- CsLi<sub>2</sub>TlCl<sub>4</sub> in P-4m2: r²SCAN+rVV10 formation enthalpy -1.91 eV per atom
- Y<sub>4</sub>BCF in R-3m: GGA-PBEsol formation enthalpy -1.03 eV per atom
- La2AgSBr5 in Cm: r2SCAN meta-GGA formation enthalpy -1.91 eV per atom
- Li<sub>2</sub>VO<sub>2</sub>N in C2/m: r²SCAN+rVV10 formation enthalpy -2.04 eV per atom
- Cu<sub>3</sub>SbSe<sub>4</sub> in I-42m: r²SCAN+rVV10 formation enthalpy -0.22 eV per atom [measured: formation enthalpy -178 kJ/mol (at 298 K, by electromotive force measurements)]
- ScZr<sub>2</sub>O<sub>5</sub>Br in Pmmn, spin-unpolarized: r²SCAN+D4 formation enthalpy -3.51 eV per atom
- SrPtRh2O6 in C2/c: r2SCAN meta-GGA formation enthalpy -1.34 eV per atom
- cubic Li-Tb-In compound Li2TbIn in No. 225: GGA-PBEsol formation enthalpy -0.32 eV per atom
- RbTlI3Br in I4mm: r2SCAN meta-GGA formation enthalpy -0.90 eV per atom
- Li<sub>2</sub>Zn<sub>3</sub>Ga in P6<sub>3</sub>/mmc: r2SCAN meta-GGA formation enthalpy -0.23 eV per atom
- Ti<sub>2</sub>GeN<sub>4</sub> in Fd-3m: r2SCAN meta-GGA formation enthalpy -1.12 eV per atom
- Ni2Bi6I3 in Imm2: r²SCAN+rVV10 formation enthalpy -0.12 eV per atom
- LaYCF in P-3m1: r2SCAN meta-GGA formation enthalpy -1.74 eV per atom
- KTa(BO<sub>3</sub>)<sub>2</sub> in R-3: r²SCAN+rVV10 formation enthalpy -2.80 eV per atom
- Zr4RhAs in I422: r²SCAN+rVV10 formation enthalpy -0.81 eV per atom
- ThPa<sub>3</sub>Co<sub>4</sub>Sn<sub>4</sub> in I-42m: r2SCAN meta-GGA formation enthalpy -0.39 eV per atom
- LaRhH<sub>3</sub> in Cmcm: r2SCAN meta-GGA formation enthalpy -0.64 eV per atom
- RbAgSe4 in P212121: r²SCAN+rVV10 formation enthalpy -0.46 eV per atom
- KWB<sub>3</sub>O<sub>8</sub> in P1: r2SCAN meta-GGA formation enthalpy -2.46 eV per atom
- SrTi<sub>2</sub>SnO<sub>6</sub> in R3m: r2SCAN meta-GGA formation enthalpy -2.94 eV per atom
- Pb<sub>2</sub>BiI in I4<sub>1</sub>/amd, spin-unpolarized: r²SCAN+rVV10 formation enthalpy -0.21 eV per atom
- LaNi<sub>2</sub>B<sub>2</sub>C in I4/mmm: r2SCAN meta-GGA formation enthalpy -0.47 eV per atom
- LiPdZn2 in Fm-3m: r2SCAN meta-GGA formation enthalpy -0.46 eV per atom
- Cs<sub>2</sub>ScBrF<sub>4</sub> in P4/mmm: r²SCAN+rVV10 formation enthalpy -3.47 eV per atom